Simulation summary

formula; symmetry; expt.; theory; remark; formation energy per atom [eV/atom]
KBiSTe; No. 160; -; DFT-PBEsol; -; -0.7
Fe₅Pt₄Ni; No. 123; -; BEEF-vdW; doubtful: it includes the strain energy of another functional's geometry; -0.2
MgGeF6; P-31c; -; DFT-r2SCAN; -; -3.1
InGa4Al2Sb7; R3m; -; MS-B86bl; doubtful: it includes the strain energy of another functional's geometry; -0.1
PInO₃; No. 62; -; DFT-r2SCAN; -; -1.8
FePtNi₂; No. 123; -; rSCAN; -; -0.2
Mg₂Cd₂ZnS₅; No. 8; -; MACE-MPA-0 (machine-learned potential); -; -1.0
barium hexaboride (BaB₆); No. 221; formation enthalpy = -79.6 kcal/mol (298 K); PET-OMat-S (machine-learned potential); -; -0.4
Ca2Al2Se3Te2; P-3m1; -; rev-vdW-DF2; -; -1.2
VFeGa; No. 107; -; PET-OMat-S (machine-learned potential); -; -0.2
NiAuSn₆; No. 148; -; DFT-PBEsol; -; -0.1
Mg₄Ta₄FeRu₃Ni₄; No. 215; -; DFT-PBEsol; -; -0.2
Cd₂Hg₃S₂Te₃; No. 44; -; MS-PBEl; doubtful: it includes the strain energy of another functional's geometry; -0.1
RuGe₂; No. 140; -; DFT-PBEsol; -; -0.2
Rb2Pt4SeS5; Cm; -; DFT-r2SCAN; -; -0.8
ZrTi₃SSe₇; No. 8; -; r²SCAN+rVV10; -; -1.4
TiSn₃S₈; No. 156; -; HSE06+D3(BJ); doubtful: it includes the strain energy of another functional's geometry; -0.8
MnFe3P4; Pmm2; -; PET-OMat-S (machine-learned potential); -; -0.2
Pd₈Li; No. 139; -; MACE-MPA-0 (machine-learned potential); -; -0.1
calcium thiosilicate (Ca₂SiS₄); No. 11; -; DFT-PBEsol; -; -1.5
Hg₂Mg₃Se₄Te; No. 44; -; DFT-r2SCAN; -; -0.9
NaCl-type mercury sulfide; -; HgS (phase not stated): formation enthalpy = -58.2 kJ/mol (298 K); DFT-r2SCAN; doubtful: it includes the strain energy of another functional's geometry; -0.1
SrCo₄P₃; No. 123; -; BLYP; -; -0.7
NaNbWO₆; No. 113; -; DFT-HSE06; -; -2.4
SrMg₂AgSi; No. 107; -; DFT (LDA); -; -0.4
HfPd₂Cu; No. 123; -; BEEF-vdW; -; -0.5
MgTiZn; P4/nmm; -; DFT-r2SCAN; -; -0.1
silver indium telluride (AgInTe₂); No. 4; AgInTe2 (I-42d): formation enthalpy = -115 kJ/mol (at 298 K, by electromotive force measurements); SevenNet-l3i5 (machine-learned potential); -; -0.3
VTa₂SiC₄; No. 160; -; DFT-PBEsol; -; -0.3
beta-lutetium pyrosilicate; -; -; DFT-PBEsol; -; -3.3
AuBiS; No. 1; -; PET-OMat-S (machine-learned potential); doubtful: the cell's symmetry or starting geometry may have kept it from a lower structure; 0.0
MgPd₅Al₄; No. 123; -; DFT-HSE06; -; -1.0